Nb4TiC3 (No. 194) by PET-MAD-S 1.6 (machine-learned potential) → volume 13.3 A^3/atom
CsRbLi2Te2 (P4mm) by MACE-MPA-0 (machine-learned potential) → volume 34.7 A^3/atom
CoC4N2H4Br2 (Cmmm) by r2SCAN+rVV10 → volume 12.3 A^3/atom
β-arsenic telluride, +2.4% uniaxial strain along [0001] by r2SCAN+D3(BJ) → volume 28.4 A^3/atom; vs measured: unstrained As2Te3 (C2/m): volume = 28.45 Å³/atom (diffraction)
yttrium platinum borocarbide (No. 139), -2% uniaxial strain along [001] by HSE → volume 12.6 A^3/atom
ZrCo2Sb (No. 194) by PET-OMat-S (machine-learned potential) → volume 15.8 A^3/atom
ScNb2O6 (No. 4), +2% uniaxial strain along [100] by PET-OMat-S (machine-learned potential) → volume 12.4 A^3/atom
C6H8O4 (P-1) by r2SCAN+rVV10 → volume 8.6 A^3/atom; vs measured: volume = 9.30 Å³/atom (150 K, diffraction)